Benchmark for AlBr3 (P21/c)

Volume
- calculated, r2SCAN meta-GGA: 35.46 Å³/atom
- calculated, BEEF-vdW: 38.45 Å³/atom
- calculated, optB88-vdW: 32.33 Å³/atom
- calculated, vdW-DF2: 35.28 Å³/atom
- calculated, HSE06+D3: 31.56 Å³/atom
- calculated, DFT-LDA: 29.2 Å³/atom
- calculated, r²SCAN0: 35.46 Å³/atom
- calculated, r²SCAN+D4: 33.19 Å³/atom
- calculated, MACE-MPA-0 (a learned potential that was trained on PBE), at its own relaxed structure and not DFT's: 44.55 Å³/atom
- calculated, PET-OMat (a learned potential that was trained on PBE), at its own relaxed structure and not DFT's: 47.17 Å³/atom
- calculated, vdW-DF-cx: 33.25 Å³/atom
- calculated, PET-MAD (a learned potential that was trained on r²SCAN), at its own relaxed structure and not DFT's: 35.38 Å³/atom
- calculated, LAK: 32.93 Å³/atom
- calculated, PBE+D3: 32.82 Å³/atom
- expt.: 33.86 Å³/atom (diffraction)
- expt.: 34.16 Å³/atom (293 K, diffraction)